DFT results

r2SCAN+rVV10 run on WMo2 in P-3m1 finished: cell volume per atom = 15.6 A^3/atom
GGA-PBEsol run on ordered Cd0.5Zn0.5Se0.25S0.25Te0.5 in P3m1 finished: cell volume per atom = 27.2 A^3/atom
SevenNet-0 (machine-learned potential) run on Ge2HfN4 in Cc, (100) biaxial strain, ε = +1.5% finished: cell volume per atom = 12.4 A^3/atom
PET-OMAD-S+D3(BJ) (machine-learned potential) run on ordered GaTe0.25Se0.25S0.5 in P3m1, uniaxially strained by -2% along [1-100] finished: cell volume per atom = 22.3 A^3/atom
LDA run on ordered ZrS1.5Te0.5 in Pmn21, (010) biaxial strain, ε = -3% finished: cell volume per atom = 22.3 A^3/atom
MACE-MPA-0 (machine-learned potential) run on TiVSi4 in F222 finished: cell volume per atom = 13.2 A^3/atom
r²SCAN run on Ga2Pb in P-3m1 finished: cell volume per atom = 23.6 A^3/atom
PET-OMat-S+D3(BJ) (machine-learned potential) run on ordered Sn0.125Si0.875C in P3m1 finished: cell volume per atom = 10.9 A^3/atom
PET-OMat-S (machine-learned potential) run on HgZnS2 in P3m1, P3m1 order with 12% unlike pairs finished: cell volume per atom = 23.4 A^3/atom
GGA-PBEsol run on A15 Ta3Au finished: cell volume per atom = 17.4 A^3/atom; vs measured: volume 17.78 Å³/atom (diffraction)
LDA run on Rb3Cl2I in P-6m2 finished: cell volume per atom = 36.2 A^3/atom
LDA run on In4GaAlN6 in P3m1, uniaxially strained by +1% along [11-20] finished: cell volume per atom = 13.7 A^3/atom